{"compound": "RhCo6Pt", "space_group": "P-6m2", "method": "DFT (PBEsol)", "elastic constant C44 [GPa]": 105.6, "Poisson's ratio (Hill average)": 0.309, "longitudinal speed of sound in a polycrystal [km/s]": 5.744, "transverse speed of sound in a polycrystal [km/s]": 3.022, "elastic Debye temperature [K]": 445.4}
{"compound": "Pd5MnLi4", "space_group": "P4/mmm, tetragonal", "method": "SevenNet-l3i5 (machine-learned potential)", "remark": "not the ground state", "elastic constant C44 [GPa]": 56.15, "Poisson's ratio (Hill average)": 0.342, "longitudinal speed of sound in a polycrystal [km/s]": 4.120, "transverse speed of sound in a polycrystal [km/s]": 2.018, "elastic Debye temperature [K]": 281.6}
{"compound": "NiAs-type SnIr", "method": "MACE-MPA-0 (machine-learned potential)", "elastic constant C44 [GPa]": 91.45, "Poisson's ratio (Hill average)": 0.352, "longitudinal speed of sound in a polycrystal [km/s]": 4.320, "transverse speed of sound in a polycrystal [km/s]": 2.063, "elastic Debye temperature [K]": 254.7}
{"compound": "Al4CuPt5", "space_group": "P4/mmm, tetragonal", "method": "PET-OMat-S (machine-learned potential)", "remark": "doubtful: the cell is unstable against strain in DFT", "elastic constant C44 [GPa]": 70.59, "Poisson's ratio (Hill average)": 0.398}
{"compound": "Cd7Se6Te", "space_group": "R3m", "method": "Stillinger-Weber (force field)", "elastic constant C44 [GPa]": 26.75, "Poisson's ratio (Hill average)": 0.265, "longitudinal speed of sound in a polycrystal [km/s]": 3.926, "transverse speed of sound in a polycrystal [km/s]": 2.221, "elastic Debye temperature [K]": 240.8}
{"compound": "YRu3AlP", "space_group": "P-6m2", "method": "PET-OMat-S (machine-learned potential)", "elastic constant C44 [GPa]": 86.14, "Poisson's ratio (Hill average)": 0.377, "longitudinal speed of sound in a polycrystal [km/s]": 5.418, "transverse speed of sound in a polycrystal [km/s]": 2.407, "elastic Debye temperature [K]": 318.4}
{"compound": "In2CuSbSe2", "space_group": "I-4m2, tetragonal", "system": "on the lattice of CuIn2AsSe2", "method": "MACE-MPA-0 (machine-learned potential)", "elastic constant C44 [GPa]": 24.73, "Poisson's ratio (Hill average)": 0.386, "longitudinal speed of sound in a polycrystal [km/s]": 3.819, "transverse speed of sound in a polycrystal [km/s]": 1.645, "elastic Debye temperature [K]": 184.8}
{"compound": "GaNiCoTa", "space_group": "F-43m, cubic", "system": "on the lattice of TaCoNiAl", "method": "DFT (PBEsol)", "elastic constant C44 [GPa]": 23.38, "largest spin moment on one atom [μB]": 0.000, "Poisson's ratio (Hill average)": 0.456, "longitudinal speed of sound in a polycrystal [km/s]": 4.524, "transverse speed of sound in a polycrystal [km/s]": 1.291, "elastic Debye temperature [K]": 187.3}
{"compound": "ZnAgCr4S8", "space_group": "F-43m, cubic", "method": "DFT (PBEsol)", "elastic constant C44 [GPa]": 34.27, "largest spin moment on one atom [μB]": 2.632, "Poisson's ratio (Hill average)": 0.361, "longitudinal speed of sound in a polycrystal [km/s]": 5.635, "transverse speed of sound in a polycrystal [km/s]": 2.626, "elastic Debye temperature [K]": 339.2}
{"compound": "Ga3AuZr2", "space_group": "R-3m, rhombohedral", "method": "PET-OMat-S (machine-learned potential)", "elastic constant C44 [GPa]": 61.29, "Poisson's ratio (Hill average)": 0.268, "longitudinal speed of sound in a polycrystal [km/s]": 4.722, "transverse speed of sound in a polycrystal [km/s]": 2.660, "elastic Debye temperature [K]": 337.2}
{"compound": "Bi2MgO6", "space_group": "P-31m, trigonal", "method": "vdW-DF2", "elastic constant C44 [GPa]": 41.35, "Poisson's ratio (Hill average)": 0.305, "longitudinal speed of sound in a polycrystal [km/s]": 4.471, "transverse speed of sound in a polycrystal [km/s]": 2.370, "elastic Debye temperature [K]": 327.3}
{"compound": "rutile SnO2", "space_group": "P42/mnm, tetragonal", "method": "MACE-MPA-0 (machine-learned potential)", "elastic constant C44 [GPa]": 86.03, "Poisson's ratio (Hill average)": 0.290, "longitudinal speed of sound in a polycrystal [km/s]": 6.559, "transverse speed of sound in a polycrystal [km/s]": 3.564, "elastic Debye temperature [K]": 509.6, "experiment": "C44 = 103.7 GPa (single crystal), Poisson's ratio = 0.29 (298 K), longitudinal speed of sound = 7.046 km/s (single crystal, Voigt-Reuss-Hill average of ultrasonic elastic constants), transverse speed of sound = 3.75 km/s (rutile, polycrystal), Debye temperature = 570 K"}
{"compound": "CrPt5P", "space_group": "P4/mmm", "method": "MACE-MPA-0 (machine-learned potential)", "elastic constant C44 [GPa]": 56.05, "Poisson's ratio (Hill average)": 0.357, "longitudinal speed of sound in a polycrystal [km/s]": 4.358, "transverse speed of sound in a polycrystal [km/s]": 2.056, "elastic Debye temperature [K]": 277.8}
{"compound": "Sn2TiS3Se3", "space_group": "R3, rhombohedral", "method": "PET-OMat-S+D3(BJ) (machine-learned potential)", "elastic constant C44 [GPa]": 9.91, "Poisson's ratio (Hill average)": 0.285}
{"compound": "Ga2Ir2Fe2TaZr", "space_group": "P-4m2, tetragonal", "method": "MACE-MPA-0 (machine-learned potential)", "elastic constant C44 [GPa]": 100.2, "Poisson's ratio (Hill average)": 0.350, "longitudinal speed of sound in a polycrystal [km/s]": 4.739, "transverse speed of sound in a polycrystal [km/s]": 2.275, "elastic Debye temperature [K]": 310.4}
{"compound": "Al4NiCoIr2", "space_group": "P4mm, tetragonal", "method": "PET-OMat-S (machine-learned potential)", "elastic constant C44 [GPa]": 122.1, "Poisson's ratio (Hill average)": 0.276, "longitudinal speed of sound in a polycrystal [km/s]": 5.775, "transverse speed of sound in a polycrystal [km/s]": 3.211, "elastic Debye temperature [K]": 455.1}
{"compound": "CoCr3", "space_group": "Pm-3n, cubic", "method": "DFT (PBEsol)", "elastic constant C44 [GPa]": 109.0, "largest spin moment on one atom [μB]": 0.709, "Poisson's ratio (Hill average)": 0.293, "longitudinal speed of sound in a polycrystal [km/s]": 7.428, "transverse speed of sound in a polycrystal [km/s]": 4.022, "elastic Debye temperature [K]": 602.4}
{"compound": "CuScSO", "space_group": "R3m, rhombohedral", "method": "MACE-MPA-0 (machine-learned potential)", "elastic constant C44 [GPa]": 12.91, "Poisson's ratio (Hill average)": 0.345}
{"compound": "GaPtMg", "space_group": "I4mm, tetragonal", "method": "PET-OMat-S (machine-learned potential)", "elastic constant C44 [GPa]": 66.62, "Poisson's ratio (Hill average)": 0.355}
{"compound": "Zr4Co5Ag3Sn4", "space_group": "P-43m", "method": "DFT (PBEsol)", "elastic constant C44 [GPa]": 61.21, "largest spin moment on one atom [μB]": 1.279, "Poisson's ratio (Hill average)": 0.397}
{"compound": "ZnPbIn2Cl6", "space_group": "R-3, rhombohedral", "method": "MACE-MPA-0 (machine-learned potential)", "elastic constant C44 [GPa]": 7.21, "Poisson's ratio (Hill average)": 0.372, "longitudinal speed of sound in a polycrystal [km/s]": 2.856, "transverse speed of sound in a polycrystal [km/s]": 1.288, "elastic Debye temperature [K]": 139.8}
{"compound": "Ga4PdSc5", "space_group": "P4/mmm, tetragonal", "method": "PET-OMat-S (machine-learned potential)", "elastic constant C44 [GPa]": 61.05, "Poisson's ratio (Hill average)": 0.323, "longitudinal speed of sound in a polycrystal [km/s]": 4.834, "transverse speed of sound in a polycrystal [km/s]": 2.474, "elastic Debye temperature [K]": 310.2}
{"compound": "Mn2CoPt2Ni", "space_group": "P4mm", "method": "MACE-MPA-0 (machine-learned potential)", "remark": "not the ground state", "elastic constant C44 [GPa]": 112.0, "Poisson's ratio (Hill average)": 0.322, "longitudinal speed of sound in a polycrystal [km/s]": 4.668, "transverse speed of sound in a polycrystal [km/s]": 2.393, "elastic Debye temperature [K]": 333.0}
{"compound": "Ti7W6", "space_group": "R-3m", "method": "SevenNet-l3i5 (machine-learned potential)", "elastic constant C44 [GPa]": 16.29, "Poisson's ratio (Hill average)": 0.408, "longitudinal speed of sound in a polycrystal [km/s]": 4.435, "transverse speed of sound in a polycrystal [km/s]": 1.744, "elastic Debye temperature [K]": 226.8}